compound  space group  system  theory  remark  result  measured
Y4Au3Sb  I4/mmm  -  hybrid DFT (HSE06)  -  theoretical E_gap 0.0 eV  -
W7Ta  C2/m  uniaxial strain ε = -0.8% along [100]  DFT (r2SCAN)  -  maximum first-shell bond length around tungsten 2.776 Å; average transverse strain 0.248 %  -
NiFeCaSi2  I-4m2  under biaxial strain of -1% in the (001) plane  WC  -  volume 15 Å^3/atom  -
Sn2NbS5Se  P3m1  -  rev-vdW-DF2  -  DOS near E_F (about ±0.2 eV) 0.278 states/eV per atom  -
IrNi3  Immm  -  TM  doubtful: it includes the strain energy of another functional's geometry  E_f 0.1 eV atom⁻¹  -
HgZnCdMgTe4  Pmm2  uniaxial strain ε = -1% along [010]  DFT (PBEsol)  -  electron band mass 0.07 m0  -
CAsF5N2OS2  P2_1/c  -  HSE06+D3  -  theoretical minimum direct band gap 4.093 eV  -
HfZrPdS6  P1  -  HSE06+D3  -  maximum first-shell bond length around palladium 2.358 Å  -
AsS  C2/c  at 1.5 GPa  DFT (r2SCAN)  doubtful  electron band mass 0.56 m0  -
C12H4F4Cl2O2  P-1  at 3 gigapascals  M06-SX  -  theoretical E_gap 2.3 eV  -
NiPdHg2  P4/mmm  -  TPSS  -  DOS near E_F (about ±0.2 eV) 0.394 states/eV per atom  -
Ni2PdPtFe2  P4/mmm  -  DFT (r2SCAN)  -  transverse wave speed c_T in a polycrystalline solid 2.464 km/s; Debye temperature from elastic constants 352.9 K  -
GaRhV6  Pm-3  under biaxial strain of -1.5% in the (110) plane  PET-OMAD-S (machine-learned potential)  -  strain energy 5.472 meV per atom; average in-plane stress (tensile positive) -4.577 GPa  -
C7H3AtN4  P21  at 1.5 GPa  r2SCAN+D4  doubtful  electron band mass 6.30 m0  -
InGaRu4Sc2  P4/mmm  -  WC  doubtful: it includes the strain energy of another functional's geometry  E_f -0.3 eV atom⁻¹  -
CdInLaTeSe2  Pm  -  SOGGA  -  theoretical E_gap 1.1 eV  -
RuCr7  I4/mmm  -  DFT (PBEsol)  -  volume 12 Å^3/atom  -
MoSnSe3Te  Pm  -  DFT (LDA)  -  theoretical E_gap 0.0 eV  -
Sc4ZnC2Pb  P-6m2  -  hybrid DFT (HSE06)  -  bulk elastic modulus 86 GPa  -
Hf2Ti2O7  C2/m  -  DFT (PBEsol)  doubtful: it relaxed to a cell whose proportions differ from the given one's by over 8%  reflectance at 589 nm 10.73 %; index of refraction n for 589 nm light 1.951; absorption index k at 589 nm 0.185; index of refraction n for 193 nm light 2.253; absorption index k at 193 nm 0.978  -
VNbMn2O8  P2/m  -  hybrid DFT (HSE06)  -  magnetic moment per atom 0.7 μB per atom  -
B1 YN  -  under biaxial strain of -1.6% in the (110) plane  MACE-MPA-0+D3(BJ) (machine-learned potential)  -  volume 14 Å^3/atom  unstrained YN (Fm-3m): volume = 14.50 Å³/atom (diffraction)
Cu2IrBa  R-3m  at the lattice parameters of BaNiCu2  DFT (LDA)  -  DOS near E_F (about ±0.2 eV) 0.577 states/eV per atom; mean Fermi speed 3.863 10⁵ m/s  -
Mn3NP  Cmcm  alternating spin-up and spin-down (100) planes  DFT (r2SCAN)  -  ρ_calc 5.773 g/cm^3; nearest-neighbor distance averaged over all atoms 2.119 Å  -
C4H8N10O8  P-1  at 2 gigapascals  DFT (LDA)  doubtful  electron band mass 4.33 m0  -
Mn2IrO4  Cmmm  -  DFT (PBEsol)  -  theoretical E_gap 0.0 eV  -
C4H5BrN2O  P-1  -  DFT (LDA)  -  theoretical minimum direct band gap 3.723 eV  -
Zr2SnS2Se4  P3m1  -  rev-vdW-DF2  doubtful: it includes the strain energy of another functional's geometry  E_f -1.1 eV atom⁻¹  -
Cu3MoTi4  P4/mmm  -  EAM (force field)  -  bulk elastic modulus 124 GPa  -
B19 WIr  Pmma  +2.4% uniaxial strain along [001], other dimensions held  r2SCAN+D3(BJ)  doubtful  mean Fermi speed 5.402 10⁵ m/s  -
Sr2MgSe3  Immm  -  DFT (r2SCAN)  -  volume 27 Å^3/atom  -
CrN  I4/mmm  -  DFT (LDA)  -  DOS near E_F (about ±0.4 eV) 0.878 states/eV per atom; largest local spin magnetic moment μ_spin 1.767 μB  CrN (phase not stated): ordered moment = 2.4 μB (for Cr, 77 K)